DFT results

Within r2SCAN+rVV10, the yttrium scandium selenide YScSe3 (space group R3c) is found to have a computed band gap of 1.85 eV.
Within r2SCAN meta-GGA, Pd2ZrSn (space group Fm-3m) is found to have an interband imaginary permittivity ε″ at 3 eV of 13 and an interband imaginary permittivity ε″ at 5 eV of 16.
Within HSE06 hybrid DFT, RhI3 (space group R-3) is found to have a computed minimum direct band gap of 2.14 eV, a computed Eg^SOC of 1.57 eV and a computed lowest direct energy gap with spin–orbit effects of 1.73 eV. When RhI3 (C2/m) is measured, the optical gap is 1.2 eV (powder).
intermetallic Ca3Pd2Sn4 (space group C2/m) was studied in r2SCAN meta-GGA, where its DOS at EF with SOC equals 0.45 per eV per atom.
intermetallic Pr2Ni2In (space group P4/mbm) was studied in r2SCAN meta-GGA, where its bare plasma frequency ωpl equals 3.54 eV, its rms band velocity at the Fermi level equals 4.05 ×10⁵ m/s, its interconnect figure of merit ρλ equals 16.9 ×10⁻¹⁶ Ω m², its min. plasma freq. equals 3.18 eV, its maximum plasma energy ħω_p equals 4.17 eV and its product of resistivity and electron mean free path along the most favourable axis equals 13.2 ×10⁻¹⁶ Ω m².
C10H24GaN3 (space group P-1) was studied in r2SCAN+rVV10, where its energy separation ΔE to the next valence band equals 0.03 eV.
Within r2SCAN meta-GGA, Y4Co2Ga5 (space group P2/m) is found to have an elastic stiffness constant C46 of -0.2 GPa.
the europium gold phosphide EuAuP (space group P63/mmc) was studied in r2SCAN meta-GGA, where its DOS at EF equals 0.23 per eV per atom.
Within r2SCAN+U, Mn5Si3O12 (space group I41/a) is found to have a conduction-band effective mass of 12.00 m_e.
Within r2SCAN meta-GGA, Rb2TlPbF6 (space group C2) is found to have a cell volume per atom of 20.3 A^3/atom.
K2GeS6O21 (space group P-3) was studied in r2SCAN meta-GGA, where its energy above the hull (EAH) equals 0.0 meV/atom, its E_coh per atom equals 4.27 eV atom⁻¹ and its calculated density equals 2.59 g/cc.
Within r2SCAN meta-GGA, TiOF2 (space group P4/mmm) is found to have a conduction-band effective mass of 1.60 m_e.
Within r2SCAN meta-GGA, intermetallic La2IrPt (space group P-3m1) is found to have a bare plasma frequency ωpl of 4.53 eV, an rms band velocity at the Fermi level of 5.89 ×10⁵ m/s, an interconnect figure of merit ρλ of 14.9 ×10⁻¹⁶ Ω m², a min. plasma freq. of 3.75 eV, a maximum plasma energy ħω_p of 5.79 eV and a product of resistivity and electron mean free path along the most favourable axis of 9.52 ×10⁻¹⁶ Ω m².
Within r2SCAN+U shifted to the HSE06 gap, NiFe(PO4)2 (space group R3) is found to have a computed excess of the optical onset over the energy gap of 0.02 eV, a photon energy at which the direct absorption coefficient reaches 10 μm⁻¹ of 1.58 eV, a direct contribution to the absorption coefficient at 589 nm of 28 per μm and a limiting efficiency of a 0.5-micrometre-thick solar cell based on the direct absorption spectrum of 32.6 %.
TiSbTe4 (space group C2/m) was studied in r2SCAN+rVV10, where its elastic stiffness constant C11 equals 45.0 GPa, its elastic stiffness constant C12 equals 20.2 GPa, its elastic stiffness constant C13 equals 28.0 GPa, its elastic stiffness constant C22 equals 63.1 GPa, its elastic stiffness constant C23 equals 28.9 GPa and its elastic stiffness constant C33 equals 59.0 GPa.
the radium rhodium oxide RaRh4O8 (space group R-3m) was studied in r2SCAN meta-GGA, where its E_form equals -1.26 eV atom⁻¹.